formula & space group & theory & remark & formation energy [eV/atom] & measured \\
\hline
VZrTi2Si8 & Amm2 & DFT-PBEsol & - & -0.60 & - \\
tetragonal Sn$_{2}$GeSi & P$\bar{4}$m2 & DFT-PBEsol & - & 0.09 & - \\
tetragonal Ca-In-Sn compound CaIn$_{2}$Sn & P4/mmm & PET-OMAD-S (machine-learned potential) & - & -0.42 & - \\
rhombohedral Mg$_{2}$GeZnO$_{4}$ & R3m & WC & - & -1.98 & - \\
cubic SnS$_{2}$ (stannic sulfide) & Fd$\bar{3}$m & PBE+D3 & - & -0.42 & SnS2 (P-3m1): formation enthalpy -150 kJ/mol (298 K, thermochemical tables) \\
hexagonal WMoN$_{2}$F$_{2}$ & P$\bar{6}$m2 & PBE+D3(BJ) & - & -0.20 & - \\
orthorhombic Au-Cu-Sn compound Au$_{3}$CuSn$_{2}$ & Immm & DFT-PBE & doubtful: it relaxed to a cell whose proportions differ from the given one's by over 8% & -0.06 & - \\
rhombohedral Sc$_{2}$AlRuO$_{6}$ (scandium aluminum ruthenium oxide) & R3 & DFT-PBE & - & -2.64 & - \\
rhombohedral AgSbV$_{2}$O$_{6}$ & R3 & TPSS & doubtful: it includes the strain energy of another functional's geometry & -1.70 & - \\
LiBrF6 & R-3 & DFT-PBEsol & - & -1.48 & - \\
SnGe2S3 & I4/mmm & DFT-PBEsol & - & -0.32 & - \\
monoclinic SnSi$_{3}$O$_{8}$ & C2 & DFT-PBE & doubtful: it includes the strain energy of another functional's geometry & -2.38 & - \\